Calculated properties

GLLB-SC gives tetragonal rutile stannic oxide ((100) in-plane biaxial strain of -2.25%, no out-of-plane cell relaxation) an electron effective mass of 0.28 m_0. When unstrained SnO2 (P42/mnm) is measured, the electron mass is 0.3 m_e (density-of-states).
PBEsol gives Cd5Hg2Te7 (space group R3m, No. 160) an E_f of -0.30 eV atom⁻¹.
HSE06 gives Fe3GeO4 (space group I-42m, No. 121) (at 3 gigapascals) (remark: not the ground state) a calculated electronic band gap of 0.00 eV.
GLLB-SC gives BeZn2Se2Te (space group P3m1, No. 156) an electron effective mass of 0.15 m_0.
r2SCAN gives Sb2STe2 (space group R-3m) (remark: doubtful: it includes the strain energy of another functional's geometry) an E_f of -0.18 eV atom⁻¹.
vdW-DF-C09 predicts that α-boron (uniaxial [11-20] strain of -0.8%) has a calculated electronic band gap of 1.42 eV. In experiments on unstrained B (phase not stated), the band gap is 1.45 eV.
PBEsol gives SRO (space group I4/mcm, No. 140) a V/N of 11.9 Å3/atom. As measured, SrRuO3 (Pnma) has a volume of 12.08 Å³/atom (diffraction).
r2SCAN predicts that RuTi4Al5 (space group P4/mmm, No. 123) has a mass per unit volume of 4.535 g/cm3, an average nearest-neighbor distance of 2.736 angstrom, a unit-cell parameter a of 2.896 angstrom, a c lattice constant of 18.66 angstrom and a ⟨d_NN⟩ (Ru site, 12-fold coordination) of 2.642 angstrom.
PET-MAD-S 1.6 (machine-learned potential) gives GaBN2 (space group P3m1, No. 156) (remark: without LO-TO splitting) a highest phonon wavenumber at q = 0 (without LO–TO splitting) of 1070 cm⁻¹.
rVV10 gives C7H5NO5 (space group P-1, No. 2) ((001) in-plane biaxial strain of +1.5%, no out-of-plane cell relaxation) an electron effective mass of 3.59 m_0.
SG4 gives PbZnTe2 (space group R3m, No. 160) ((0001)-plane biaxial strain: +1%) an electron effective mass of 0.20 m_0.
WC predicts that BaAg2SnSe2Te2 (space group Fmm2, No. 42) has a DOS within ~0.2 eV of E_F of 0.023 states/eV per atom.
PBEsol gives Hf2Ga3 (space group Cmcm, No. 63) (uniaxial [010] strain of +1.5%) a first-shell Hf bond distance (max.) of 3.119 angstrom and a strain averaged over the two transverse directions of -0.457 %.
revTPSS predicts that Nb2Ru (space group P-3m1, No. 164) has a DOS within ~0.2 eV of E_F of 0.468 states/eV per atom.
PBEsol+DMFT gives AlRuNi2C (space group P4/mmm, No. 123) a largest lasting magnetic moment of any d shell in the paramagnetic regime of 0.110 μ_B, a highest instantaneous on-site magnetic moment of the d electrons of 1.487 μ_B and an effective mass enhancement of 1.212.
PET-OMat-S (machine-learned potential) gives Pd5Mn2Sb (space group I4/mmm, No. 139) (remark: not the ground state) an elastic stiffness c44 of 54.50 GPa, a Poisson's ratio ν_H in the Hill approximation of 0.356, a speed of sound (longitudinal, polycrystalline) of 4.190 km s⁻¹, a S-wave velocity of the polycrystalline material of 1.982 km s⁻¹ and a Debye temperature from elastic constants of 264.3 K.
MACE-MPA-0 (machine-learned potential) gives Hf3TaCu4 (space group P4/mmm) an elastic stiffness c44 of 69.54 GPa and a Poisson's ratio ν_H in the Hill approximation of 0.382.
LDA (VWN) predicts that PbMgF4 (space group Cmcm, No. 63) has a calculated electronic band gap of 4.94 eV.
PET-OMat-S (machine-learned potential) gives MnPtPd2 (space group P4/mmm, No. 123) a V/N of 15.0 Å3/atom.
rVV10 gives C8H14O4 (space group P1, No. 1) ((010)-plane biaxial strain: +1%) an energy relative to the unstrained structure of 0.068 meV per atom and an avg. in-plane stress (+ = tension) of 0.178 GPa.
HSE06 gives NaP3O8 (space group C2/m) (-2% uniaxial strain along [001]) a calculated minimum direct band gap of 6.943 eV.
rev-vdW-DF2 predicts that VSn2PtS8 (space group P-3m1, No. 164) (ferromagnetic (10-10) sheets with alternating magnetization) has a V/N of 20.6 Å3/atom.
SevenNet-0 (machine-learned potential) gives Mn3Cu2IrSi6 (space group C2/m, No. 12) an incompressibility of 180 GPa.
G0W0+BSE predicts that ZnHF (space group Pmn21) has a lowest direct exciton binding energy of 0.638 eV, an energy of the first bright exciton of 4.235 eV, an energy at which optical absorption first reaches 10 per micrometre of 4.018 eV, an optical reflectance for 589 nm light of 13.22 % and a real refractive index (589 nm) of 2.143.
PBEsol gives Ni2SnSb (space group P-6m2, No. 187) ((11-20)-plane biaxial strain: +0.75%) an optical reflectance for 589 nm light of 54.58 %, a real refractive index (589 nm) of 2.591, an optical extinction coefficient at a wavelength of 589 nm of 3.150, a real refractive index (193 nm) of 1.160 and an optical extinction coefficient at a wavelength of 193 nm of 2.158.
PBEsol predicts that Mg2Sc3MnS8 (space group R-3m, No. 166) (at 1 gigapascals) has a V/N of 20.3 Å3/atom.
r2SCAN gives Mg2Cd3Se5 (space group I-4m2) an incompressibility of 51 GPa.
r2SCAN gives Ca2AgBiS4 (space group P2/m, No. 10) a calculated minimum direct band gap of 1.525 eV.
PET-MAD-S 1.6+D3(BJ) (machine-learned potential) gives Li2MgI4 (space group Cmmm) a polycrystalline shear modulus in the Voigt-Reuss-Hill approximation of 14.60 GPa, an aggregate Young's modulus Y (VRH) of 35.30 GPa, a Poisson's ratio ν_H in the Hill approximation of 0.209, a speed of sound (longitudinal, polycrystalline) of 3.007 km s⁻¹, a S-wave velocity of the polycrystalline material of 1.823 km s⁻¹ and a Debye temperature from elastic constants of 194.2 K.
r2SCAN gives ordered In0.5Al0.5P0.25As0.75 (space group Cmmm, No. 65) a V/N of 20.3 Å3/atom.
GLLB-SC predicts that AuInGeSe2S2 (space group C2, No. 5) (uniaxial [100] strain of -0.8%) has a calculated electronic band gap of 1.68 eV.
LDA predicts that SnGe3Se3Te (space group Pm) (+2.25% shear strain between [010] and [100]) (remark: doubtful: the gap is so narrow that the bands may be inverted) has an orientationally averaged effective hole mass (harmonic average) of 0.270 m_0.